Computed values

formula	symmetry	case	method	result	lab value
CeYRh4	F-43m, cubic	-	the RPA on the volume (on r2SCAN's orbitals)	volume by the RPA 17.42 Å³ per atom	-
Cu6ZnSi	Fm-3m, cubic	-	r2SCAN	magnetic moment 0.00 μB per atom	-
Y2ScN3	P-3m1, trigonal	-	r2SCAN	calculated band gap 0.46 eV	-
Sc2Mn2Fe15	R-3m, rhombohedral	double counting: fixed, bands: pbesol, kelvin: 600	PBEsol+DMFT at 600 K with a fixed double counting, paramagnetic	paramagnet's gap by DMFT 0.0 eV; paramagnet's largest lasting local moment along one axis by DMFT 3.20 μB; largest instantaneous local moment along one axis by DMFT 3.47 μB	-
Fe9Ti3O16	P-1	-	r2SCAN+U	bulk modulus 168 GPa	-
K2NaAs	P6_3/mmc, hexagonal	-	r2SCAN+rVV10	density 2.31 g/cm³; energy above competing phases -22 meV/atom; cohesive energy 2.03 eV/atom	-
Na4Mn2O5	Fddd	-	PBEsol+DMFT at 600 K	magnetic ions' share of the states at the poorer edge of the gap by DMFT, taken as 0 if there is no gap or a wide band sets it 61 %; mean lasting moment of the Mn atoms by DMFT 3.85 μB	-
LiCaAs(111)	Pnma, orthorhombic	-	r2SCAN	surface energy 0.87 J/m²	-
CaAl2O(BO3)2	R-3c	-	r2SCAN	formation energy -3.07 eV per atom	-
Bi2(TeO4)(TeO3)2	C2/c, monoclinic	-	HSE06	calculated band gap 4.16 eV	-
POBr2F(110)	P2_1/c, monoclinic	-	r2SCAN+rVV10	surface energy 0.12 J/m²	-
δ-Al(OH)3	-	-	HSE06	calculated least direct gap 8.01 eV	-
calcium ferrite-type CaAl2O4	Pnma, orthorhombic	-	r2SCAN+rVV10	magnetic moment 0.00 μB per atom	-
KYTe2	R-3m	(10-14) surface	r2SCAN+rVV10	ionization energy 4.80 eV	-
SrBr2	Pnma, orthorhombic	-	r2SCAN	density 3.90 g/cm³; energy above competing phases -829 meV/atom; cohesive energy 3.91 eV/atom	SrBr2 (P4/n): density 4216 kg/m³ (297 K), cohesive energy 264.7 kcal/mol, or 3.826 eV per atom
spinel CoRh2O4	-	-	r2SCAN+U	bulk modulus 201 GPa	-
Na3Ca3AlAs4	P6_3mc, hexagonal	-	r2SCAN+rVV10	magnetic moment 0.00 μB per atom	-
Hf3ZrN4	Pm-3m, cubic	-	r2SCAN	bulk modulus 279 GPa	-
Ba2(O2)F2	C2/m, monoclinic	-	derived from diffusion Monte Carlo on cohesion (with LDA's fixed nodes) and from the RPA on formation and cohesion (on r2SCAN's orbitals)	shortfall of the RPA's cohesive energy 0.18 eV per atom	-
BiInO2	R-3m, rhombohedral	-	r2SCAN+rVV10	shear modulus 41 GPa; Young's modulus 111 GPa	-
Mg2Si2As3P	C2, monoclinic	-	diffusion Monte Carlo on cohesion (with LDA's fixed nodes)	cohesive energy by diffusion Monte Carlo 3.49 eV per atom	-
HP-Bi2O3	P31c, trigonal	-	HSE06	calculated band gap 2.73 eV	Bi2O3 (cubic): band gap 2.9 eV (300 K, approximate)
α-Ca3N2	-	-	r2SCAN	formation energy -0.95 eV per atom	formation enthalpy -439 kJ/mol (by oxide melt drop solution calorimetry)
Na2O2	Immm, orthorhombic	-	HSE06	calculated band gap 3.93 eV	-
Heusler Pd2HfAl	Fm-3m, cubic	-	r2SCAN	magnetic moment 0.00 μB per atom	-
Ca2(O2)Cl2	C2/m, monoclinic	-	r2SCAN	formation energy -2.43 eV per atom	-
Sr2Ir3O8	C2/m, monoclinic	-	r2SCAN+DMFT at 600 K, paramagnetic	instantaneous local moment by DMFT 1.34 μB; lasting local moment by DMFT 0.40 μB; paramagnet's gap by DMFT 0.0 eV	-
Ti2Si	I4/mcm, tetragonal	-	the RPA on a reaction (on r2SCAN's orbitals)	energy given off on taking up H2 by the RPA 1.51 eV per molecule	-
tetragonal Fe2B(312)	-	-	r2SCAN	work function 4.44 eV	Fe2B (I4/mcm): work function 3.3 eV
KCa5Mg5AlSi12O36	C2, monoclinic	-	r2SCAN	density 3.30 g/cm³; energy above competing phases 18 meV/atom; cohesive energy 6.18 eV/atom	-
orthorhombic Sr2SiO4	-	-	r2SCAN	magnetic moment 0.00 μB per atom	-
BaDy2NiO5	Pnma, orthorhombic	-	r2SCAN+U	volume 13.6 Å³ per atom	BaDy2NiO5 (Immm): volume 13.75 Å³/atom (diffraction)